Simulation summary

Compound, Symmetry, System, experiment, Theory, Result
Ca1 Ir2 O6, "P3̄1m, no. 162", -, -, DFT-LDA, magnetic moment per atom 0.22 μB/atom
Ga1 Rh1 Zr4, "I422, no. 97", -, -, PET-OMat-S (machine-learned potential), elastic stiffness coefficient c44 36.54 GPa; Poisson's ratio (Hill) 0.384; longitudinal acoustic velocity (polycrystalline average) 4.453 km s⁻¹; aggregate shear-wave velocity VS 1.933 km s⁻¹; Debye temperature ΘD from the average sound velocity 239.2 K
Cu1 H1 Li1, "P4/mmm, no. 123", -, -, HSE, V/N 9.5 Å3/atom
ordered Mg₀.₆Zn₀.₄O, "I4/mmm, no. 139", +5.4% [001]/[100] shear strain, -, HSE06+BSE, index of refraction n at a wavelength of 589 nm accounting for electron-hole attraction 1.928
Al3 Ni2, "I4/mmm, no. 139", -, -, GGA-PBEsol, min. optical phonon freq. at Γ (imag. as negative) 146.4 1/cm
BeZn4S4Te, R3m, -, -, PET-OMAD-S (machine-learned potential), ΔEf -0.71 eV per atom
WP2, Cmc21, -2% biaxial strain in the (001) plane, "unstrained WP2 (Cmc21): band gap 0 eV (a metal, no gap)", HISS, calculated band-gap energy 0.00 eV
Cu2 Rb2 Se1 Te1, "Amm2, no. 38", -, -, MACE-MPA-0 (machine-learned potential), V/N 36.4 Å3/atom